Computed values

MgSeO in R3m by GGA-PBE (remark: doubtful: it includes the strain energy of another functional's geometry) → formation energy per atom -1.10 eV atom⁻¹
MoSeTe, two-dimensional crystal, bilayer, parallel stacking, Se above a hollow site by HSE → calculated smallest valence-to-conduction band gap at the same k-point 1.201 eV
tetragonal FeCo<sub>2</sub>CSn in No. 123 by DFT-LDA (remark: doubtful) → atomic volume 10.5 Å³ per atom
WS<sub>2</sub>, two-dimensional crystal by rev-vdW-DF2 → electron affinity (EA) 4.01 eV
monoclinic Ta<sub>2</sub>TiCN<sub>2</sub> in No. 6 by TPSS (remark: doubtful: it includes the strain energy of another functional's geometry) → formation energy per atom -0.93 eV atom⁻¹
monoclinic HfTiTa<sub>2</sub>N<sub>4</sub> in No. 10 by SevenNet-0 (machine-learned potential) → bulk modulus B 303 GPa
SnTe<sub>2</sub>, two-dimensional crystal, bilayer, parallel stacking, Te above subsurface Te by RPBE+D3 → interlayer binding energy E<sub>b</sub> of the two sheets 0.283 J m⁻²
trigonal In<sub>3</sub>GaTe<sub>2</sub>S<sub>2</sub> in No. 156 by HSE06@PBE (remark: doubtful: a single step from semilocal orbitals may not be sound here) → calculated VBM–CBM gap 0.65 eV
cubic K<sub>2</sub>TeCl<sub>6</sub> in No. 225 by DFT-LDA → mass density 2.999 g/cm^3, mean nearest-neighbour distance 2.715 Å, cell parameter a 9.750 Å, average nearest-neighbor distance around K (CN = 12) 3.448 Å [expt.: a = 10.16 Å (K2PtCl6 type (J1_1)); K2TeCl6 (phase not stated): density = 2.645 g/cm³]
Ca2TeSe in P4/nmm, 2 + 2 superlattice by GGA-PBE (remark: doubtful) → conduction-band effective mass 0.34 m_e
MoTe<sub>2</sub>, two-dimensional crystal, bilayer, 180° twist, Te on top of Mo by HSE06@PBE (remark: doubtful: the step to a band edge, which was taken from another method's bands, may not hold here) → calculated VBM–CBM gap 1.24 eV
NbS<sub>2</sub>, two-dimensional crystal, 180°-twisted bilayer, S-on-S stacking by DFT-LDA → WF 6.33 eV
wurtzite InP in No. 186 by GGA-PBEsol → conduction-band effective mass 0.03 m_e [expt.: InP (P63mc): electron mass = 0.093 m_e (nanostructure, in the basal plane, magneto-photoluminescence up to 29 T)]
rhombohedral BaSrCa<sub>2</sub>N<sub>2</sub>Cl<sub>2</sub> in No. 160, (1,1) superlattice by PET-MAD-S 1.6+D3(BJ) (machine-learned potential) → formation energy per atom -1.80 eV atom⁻¹
trigonal ZrSe<sub>2</sub> in No. 164 by DFT-LDA → calculated VBM–CBM gap 0.00 eV [expt.: band gap = 1.18 eV]
Bi<sub>2</sub>Se<sub>2</sub>Te, two-dimensional crystal, 180°-twisted bilayer, Se-on-Se stacking by PBE+D3(BJ) → interlayer binding energy E<sub>b</sub> of the two sheets 0.208 J m⁻²
trigonal Al<sub>2</sub>Ga<sub>2</sub>SbAs<sub>3</sub> in No. 156, (2,2) superlattice by GGA-PBEsol → bulk modulus B 65 GPa
tetragonal Al2GaInP4 in P-4m2, 1 + 1 superlattice by GFN1-xTB (tight binding) → atomic volume 22.7 Å³ per atom
tetragonal MnFeCo in No. 107 by GGA-PBEsol → calculated VBM–CBM gap 0.00 eV
tetragonal Al<sub>3</sub>Sn in No. 139 by r²SCAN → density of states N(E) averaged over approximately E<sub>F</sub> ± 0.4 eV 0.405 states/eV per atom
MgZnSe2 in Pmc21, 3 + 3 superlattice by PET-OMat-S (machine-learned potential) → formation energy per atom -0.98 eV atom⁻¹
InAlAs2 in Pmc21 by r²SCAN → atomic volume 25.5 Å³ per atom
Zn2AsBr, free-standing 2D crystal, two layers, turned 180°, Br over Br by PBE+D3 (remark: doubtful) → electron affinity (EA) 4.09 eV
BiSbSTe<sub>2</sub>, two-dimensional crystal, bilayer, parallel stacking, Te over S by HSE (remark: doubtful) → calculated smallest valence-to-conduction band gap at the same k-point 0.786 eV